Simulation summary

AuAsO4 (space group C2/c)
functional: HSE06
theoretical band gap: 3.72 eV

magnesium gold oxide MgAu2O4 (space group I41/a, No. 88)
functional: HSE06
theoretical band gap: 2.96 eV

C15 Rh2Sm
functional: PBE
remark: 4f levels left out
theoretical band gap: 0.00 eV

SbBr4Cl (space group P-1, No. 2)
functional: r2SCAN+D4
theoretical band gap: 1.09 eV

magnesium cyanamide (MgCN2) (space group I-42d, No. 122)
functional: PBE
theoretical band gap: 3.85 eV

NbLi4Se2Cl3 (space group R3m, No. 160)
functional: HSE06+D3
theoretical band gap: 1.83 eV

ordered K0.5Na0.5Br (space group R-3m, No. 166), start: r²SCAN
functional: GW (G0W0 from r2SCAN)
theoretical band gap: 7.37 eV

ordered VSe0.25S1.75 (space group P63mc, No. 186)
functional: HSE06
theoretical band gap: 0.73 eV

beryllium aluminum fluoride Be2AlF7 (space group R-3, No. 148)
functional: DD-r2SCANH
theoretical band gap: 15.34 eV

K-Ca-Bi compound KCaBi (space group P4/nmm, No. 129), start: r²SCAN
functional: GW (G0W0 from r2SCAN)
theoretical band gap: 1.92 eV

GeSb3AsTe4 (space group P3m1, No. 156)
functional: r2SCAN+D4
theoretical band gap: 0.00 eV

CsBr2F (space group P4/mmm, No. 123)
functional: HSE06
theoretical band gap: 3.08 eV

Ti2GeH (space group I4/mcm, No. 140)
functional: r²SCAN
theoretical band gap: 0.00 eV

beta-BBO (barium borate)
functional: DD-r2SCANH with spin-orbit coupling
theoretical band gap: 8.70 eV
experiment: band gap 6.2 eV (direct)

bismuth telluride bromide (BiTeBr) (space group P3m1, No. 156)
functional: evGW0
theoretical band gap: 1.93 eV
experiment: band gap 0.54 eV

lithium copper aluminum selenide Li4CuAlSe4 (space group P21, No. 4)
functional: r2SCAN+rVV10
theoretical band gap: 2.71 eV

LiGeCl3 (space group P213, No. 198)
functional: HSE06
theoretical band gap: 4.49 eV

lithium barium chloride LiBaCl3 (space group R-3c, No. 167)
functional: HSE06
theoretical band gap: 6.23 eV

calcium iridium silicide CaIrSi3 (space group I4mm, No. 107)
functional: PBE
theoretical band gap: 0.00 eV
experiment: band gap 0 eV (a metal, no gap)

hexagonal lithium tetrahydroborate
functional: DD-RSH-CAM
theoretical band gap: 10.65 eV

CuRb2SbCl6 (space group Fm-3m, No. 225)
functional: HSE06
theoretical band gap: 1.63 eV

GaSr2SbO6 (space group R-3, No. 148)
functional: HSE06
theoretical band gap: 3.25 eV
experiment: GaSr2SbO6 (I4/m): band gap 3.52 eV (powder, 295 K, diffuse reflectance)

KNdTe4 (space group P4/nbm)
functional: PBE
remark: 4f levels left out
theoretical band gap: 0.17 eV

potassium rhenium nitride K2ReN3 (space group Cmcm, No. 63)
functional: HSE06
theoretical band gap: 1.39 eV